formula & symmetry & case & functional & result & experimental value \\
\hline
ZrSiC$_{2}$ & P3m1 & - & PBE & formation energy -0.07 eV/atom & - \\
Sc$_{5}$AlN$_{6}$ & C2/m & -1% biaxial strain parallel to (001) & PBE & longest distance from N to its first shell of neighbours 2.296 Å; strain normal to the (001) plane 0.449 % & - \\
CeO2 & P42/mnm & - & PBEsol & volume 15.5 Å³/atom & CeO2 (Fm-3m): volume = 13.20 Å³/atom (diffraction) \\
In3As2Sb & P1 & +1.5% biaxial strain in the (010) plane & r2SCAN & lattice constant a 4.384 Å; lattice constant b 7.787 Å; lattice constant c 11.88 Å; density 5.446 g/cm³; mean distance to the nearest neighbour 2.697 Å; shortest distance from In to its first shell of neighbours 2.663 Å & - \\